First-principles data

InGa$_{3}$Al$_{2}$P$_{2}$As$_{4}$ [P1], +2% uniaxial strain along [100] / PET-OMat-S (machine-learned potential) / volume: 24 Å³/atom
TlPbI$_{3}$ [Pm$\bar{3}$m] / PBE / volume: 51 Å³/atom; vs measured: TlPbI3 (Cmcm): volume 40.81 Å³/atom (diffraction)
ScCu2AlO4 [P2/m] / PBE / volume: 12 Å³/atom
InSc$_{3}$N$_{4}$ [Pmm2], +1% biaxial strain in the (001) plane / PBE / volume: 14 Å³/atom